First-principles data

When ordered WS1.5Se0.5 (P2_1/m) is calculated with HSE06, the computed band gap is 1.36 eV.
We ran LDA on NiCo2Fe3 (P4/mmm) (remark: without LO-TO splitting) and found that its highest zone-center phonon frequency is 272 cm-1.
Experiment gives unstrained CuScS2 (P3m1) a band gap of 2.05 eV (powder, diffuse reflection spectroscopy). We ran PBE on CuScS2 (P3m1) (-2.4% [0001] uniaxial strain, lateral dimensions fixed) and found that its computed band gap is 0.85 eV.
We ran PET-OMAD-S (machine-learned potential) on NbTaLiNaO6 (R3) (+2% isotropic strain within the (10-10) plane) and found that its volume is 11.7 Å³/atom.